Calculated properties

beta-sodium aluminate by r²SCAN => atomic volume 12.2 Å^3/atom
Zr2Ni3P3 (Pnma) by r²SCAN => atomic volume 13.9 Å^3/atom
Cu2CdSnTe2S2 (Fmm2) by HSE06 => atomic volume 25.8 Å^3/atom
orthorhombic RhZn6 intermetallic (Cmmm) by vdW-DF-cx => atomic volume 14.7 Å^3/atom
orthorhombic indium vanadium oxide In2VO5 (Pnma) by r²SCAN => atomic volume 11.7 Å^3/atom [measured: volume 11.62 Å³/atom (diffraction)]
triclinic CuS2Br6 (P-1) by rev-vdW-DF2 => atomic volume 27.1 Å^3/atom
tetragonal calcium copper germanide CaCu6Ge2 (P4/mmm) by PBEsol => atomic volume 14.5 Å^3/atom
CaIrO3 (Pnma) by r²SCAN => atomic volume 11.4 Å^3/atom [measured: CaIrO3 (Cmcm): volume 11.31 Å³/atom (293 K, diffraction)]
ZnPtO3 (R3c) by r²SCAN => atomic volume 10.6 Å^3/atom
cubic Co24Pt5 intermetallic (I-43m) by r²SCAN => atomic volume 11.6 Å^3/atom
tetragonal ordered Cd0.75Zn0.25Se (I-42m) by r²SCAN => atomic volume 27.1 Å^3/atom
alpha-yttrium disilicate (P-1) by r²SCAN => atomic volume 11.9 Å^3/atom [measured: volume 11.89 Å³/atom (diffraction)]
rhombohedral Sr3(BO3)2 (strontium orthoborate) (R-3c) by r²SCAN => atomic volume 13.5 Å^3/atom [measured: volume 13.48 Å³/atom (diffraction)]
Co2NbGa (Fm-3m) by r²SCAN => atomic volume 13.0 Å^3/atom [measured: volume 13.17 Å³/atom (diffraction)]
triclinic NaC10NF14 (P-1) by r²SCAN => atomic volume 12.3 Å^3/atom [measured: volume 11.76 Å³/atom (100 K, diffraction)]
NaCu3O2 (Ibam) by HSE06 => atomic volume 13.1 Å^3/atom
low-temperature argyrodite Cu8GeS6 by r²SCAN => atomic volume 15.8 Å^3/atom [measured: volume 16.14 Å³/atom (diffraction)]
tetragonal LaHfRh intermetallic (P4/nmm) by r²SCAN => atomic volume 24.3 Å^3/atom
AlTi2O5 (Cmcm), no spin by r²SCAN => atomic volume 10.8 Å^3/atom
TiGaAl2 (I4/mmm) by r²SCAN => atomic volume 15.6 Å^3/atom
anti-K2NiF4-type Ca4Bi2O by HSE06 => atomic volume 26.5 Å^3/atom
Ba2SiTe4 (P21) by r²SCAN => atomic volume 38.4 Å^3/atom
orthorhombic MgF2 (magnesium fluoride) (Pbcn) by r²SCAN => atomic volume 10.7 Å^3/atom [measured: MgF2 (P42/mnm): volume 10.73 Å³/atom (diffraction)]
La2Fe2Co15 (R-3m) by r²SCAN => atomic volume 13.3 Å^3/atom